Simulation summary

triclinic As1 S2 Te1 (P1) / r²SCAN+rVV10 / calculated widest DOS gap near the Fermi level EF: 1.149 eV / calculated electronic gap between occupied and empty levels: 1.149 eV
monoclinic O1 Rb2 S2 Zn2 (C2/m) / optB88-vdW / calculated widest DOS gap near the Fermi level EF: 2.285 eV / calculated electronic gap between occupied and empty levels: 2.285 eV
cubic Cs2 H6 In1 Na1 (Fm-3m), substitutional Sr impurity at the Cs site (Sr_Cs), 1 of 8 replaced / r²SCAN / calculated widest DOS gap near the Fermi level EF: 1.647 eV / calculated electronic gap between occupied and empty levels: 0.000 eV
Rb2Ni3S4 (Fmmm) / AK13 / calculated widest DOS gap near the Fermi level EF: 1.220 eV / calculated electronic gap between occupied and empty levels: 1.220 eV
monoclinic Cu2SiS3 (Cc), V substituting for Si, 1 in 6 / LDA / calculated widest DOS gap near the Fermi level EF: 0.418 eV / calculated electronic gap between occupied and empty levels: 0.000 eV; vs experimental value: undoped Cu2SiS3 (Cc): band gap 2.56 eV (powder)
monoclinic Cu2 Mg1 S2 Se2 Si1 (C2), neutral Mg self-interstitial (Mg_i), calculated in a cell of 32 atoms / vdW-DF-C09 / calculated widest DOS gap near the Fermi level EF: 0.883 eV / calculated electronic gap between occupied and empty levels: 0.883 eV
monoclinic Mg3 Pb5 S7 Se1 (Cm), neutral Se-on-Pb antisite defect (Se_Pb) (site 2 of 5), calculated in a cell of 48 atoms / HSE / calculated widest DOS gap near the Fermi level EF: 0.832 eV / calculated electronic gap between occupied and empty levels: 0.832 eV
orthorhombic Au1 Co1 Na2 O4 (Amm2), substitutional F impurity at the O site (F_O) (5-fold site), 1 of 16 replaced / r²SCAN (remark: not the ground state) / calculated widest DOS gap near the Fermi level EF: 0.743 eV / calculated electronic gap between occupied and empty levels: 0.743 eV
monoclinic Al8 As4 P3 Sb1 (Pm), neutral Al-on-Sb antisite defect (Al_Sb), calculated in a cell of 64 atoms / HISS / calculated widest DOS gap near the Fermi level EF: 1.466 eV / calculated electronic gap between occupied and empty levels: 1.466 eV
orthorhombic Al1 As4 Ga5 Sb2 (Pmm2), substitutional P impurity at the Sb site (P_Sb) (next to 2 Al and 2 Ga), 25% P-doped / DD-RSH-CAM (remark: doubtful: the k-mesh, or the interpolation on it, may be too coarse) / calculated widest DOS gap near the Fermi level EF: 1.177 eV / calculated electronic gap between occupied and empty levels: 1.177 eV
monoclinic Cd2 Cs2 O1 Se2 (C2/m), substitutional P impurity at the Se site (P_Se), 1 of 8 replaced / LC-ωPBE (remark: doubtful) / calculated widest DOS gap near the Fermi level EF: 5.835 eV
orthorhombic Ba1 S3 (P21212) / GGA-PBEsol / calculated widest DOS gap near the Fermi level EF: 0.893 eV / calculated electronic gap between occupied and empty levels: 0.893 eV; vs experimental value: Ba1 S3 (P-421m): band gap 2.51 eV (nanostructure, diffuse reflectance)